{"compound": "PaSO", "space_group": "F4̄3m, No. 216", "system": "phosphorus on the sulfur site (P_S), on 1 of 8 sublattice sites", "method": "DFT (r2SCAN)", "substitution energy [eV]": 1.43}
{"compound": "β-MgCl₂", "space_group": "P3̄m1, No. 164", "system": "gold on the magnesium site (Au_Mg), on 1 of 9 sublattice sites", "method": "PET-OMat-S+D3(BJ) (machine-learned potential)", "substitution energy [eV]": 5.74}
{"compound": "(101̄0)-oriented ordered ZnS₀.₅Se₀.₅ surface", "space_group": "P6₃mc, No. 186", "system": "slab thickness = 10.3 Å", "method": "SevenNet-0 (machine-learned potential)", "surface formation energy [J/m²]": 0.43}
{"compound": "monoclinic InSe", "system": "2D sheet, number of layers: 1", "method": "PET-MAD-S 1.6+D3(BJ) (machine-learned potential)", "energy of cleavage [J/m²]": 0.40}
{"compound": "TaMoS₄", "system": "neutral missing tantalum atom (v_Ta) in a sheet, 36-atom cell, chemical potentials of the pure elements", "method": "DFT (r2SCAN)", "E_f [eV]": 7.58}
{"compound": "PtTe", "space_group": "R3̄m, No. 166", "system": "neutral interstitial nitrogen (Nᵢ), 28-atom supercell", "method": "vdW-DF-cx", "DOS within ~0.4 eV of EF [states/eV per atom]": 0.447}
{"compound": "(001)-oriented orthorhombic MnP surface", "space_group": "Pnma, No. 62", "system": "slab thickness = 5.9 Å", "method": "DFT (PBE)", "computed band gap Eg [eV]": 0.00, "measured": "bulk MnP (Pnma): band gap 0 eV (a metal, no gap)"}
{"compound": "ordered LiTa₀.₅Nb₀.₅O₃", "space_group": "C2, No. 5", "method": "DFT (PBEsol)", "V/N [Å³/atom]": 11.9}
{"compound": "(100)-oriented Ba₄In₂S₅Te₂ surface", "space_group": "P4/mbm, No. 127", "system": "slab thickness = 4.2 Å", "method": "DFT (PBE)", "surface formation energy [J/m²]": 0.40}
{"compound": "(110)-oriented NbNO surface", "space_group": "I4₁md, No. 109", "system": "slab thickness = 4.2 Å", "method": "DFT (PBE)", "conduction band minimum below the vacuum level [eV]": 4.48}
{"compound": "eta2-AlCu", "space_group": "C2/m", "system": "Co substituting for Cu (site 3 of 3), 1 in 15", "method": "DFT (PBE)", "remark": "doubtful: it includes the strain energy of another functional's geometry", "substitution energy [eV]": -0.69}
{"compound": "TiNbB₄", "space_group": "Immm, No. 71", "method": "DFT (PBE)", "remark": "doubtful: it includes the strain energy of another functional's geometry", "ΔH_mix relative to TiB₂ (P6/mmm) and NbB₂ (P6/mmm) [meV atom⁻¹]": -14.53}
{"compound": "Sn₃Ge₈C", "space_group": "Pm, No. 6", "system": "neutral interstitial carbon (Cᵢ), 24-atom supercell", "method": "DFT (r2SCAN)", "DOS within ~0.4 eV of EF [states/eV per atom]": 0.162}
{"compound": "CaMg₂Bi₂", "space_group": "P3̄m1, No. 164", "system": "neutral interstitial bismuth (Biᵢ), 30-atom cell, chemical potentials of the pure elements", "method": "DFT (PBEsol)", "E_f [eV]": 2.23}
{"compound": "Fe2PtPd", "space_group": "Pmmm", "method": "SevenNet-0 (machine-learned potential)", "compression modulus [GPa]": 132}
{"compound": "(112̄0)-oriented wurtzite GaP surface", "system": "slab thickness = 7.7 Å", "method": "WC", "ionisation energy [eV]": 5.58, "measured": "GaP (F-43m): ionisation energy 6.01 eV"}
{"compound": "ordered W₀.₅Mo₀.₅S₁.₅Te₀.₅", "space_group": "P3m1, No. 156", "system": "neutral sulfur on the molybdenum site (S_Mo) (site 1 of 2), 36-atom cell, chemical potentials of the pure elements", "method": "PBE+D3(BJ)", "E_f [eV]": 5.65}
{"compound": "(100)-oriented SnO₂ surface", "space_group": "I4/m, No. 87", "system": "slab thickness = 16.2 Å", "method": "DFT (r2SCAN)", "ionisation energy [eV]": 7.46, "measured": "SnO2 (P42/mnm): ionisation energy 8.6 eV"}
{"compound": "TaMoN₂", "space_group": "P3̄m1, No. 164", "system": "tin on the molybdenum site (Sn_Mo) (site 1 of 2), on 1 of 8 sublattice sites", "method": "DFT (PBE)", "DOS within ~0.4 eV of EF [states/eV per atom]": 0.413}
{"compound": "TlPbI3", "space_group": "Cmcm", "method": "DFT (r2SCAN)", "formation enthalpy [eV per atom]": -0.91}
{"compound": "(112̄0)-oriented LiCl surface", "space_group": "P6₃mc, No. 186", "system": "slab thickness = 11.8 Å", "method": "DFT (PBE)", "conduction band minimum below the vacuum level [eV]": 1.72}
{"compound": "(110)-oriented GeO₂ surface", "space_group": "C222₁, No. 20", "system": "slab thickness = 13.2 Å", "method": "DFT (PBEsol)", "surface formation energy [J/m²]": 1.27}
{"compound": "(101̄0)-oriented wurtzite GaSb surface", "space_group": "P6₃mc, No. 186", "system": "slab thickness = 3.7 Å", "method": "DFT (LDA)", "conduction band minimum below the vacuum level [eV]": 3.90, "measured": "GaSb (F-43m): electron affinity 4.06 eV (approximate value)"}
{"compound": "Mg₅ZnO₆", "space_group": "P2/m, No. 10", "system": "nitrogen on the oxygen site (N_O) (site 1 of 4), on 1 of 12 sublattice sites", "method": "DFT (PBE)", "unit-cell edge length a [Å]": 5.203, "lattice parameter b [Å]": 3.043, "lattice constant c [Å]": 7.422, "⟨d⟩ from the doped site to its 6 NNs [Å]": 2.151, "change in average atomic volume [%]": 1.163}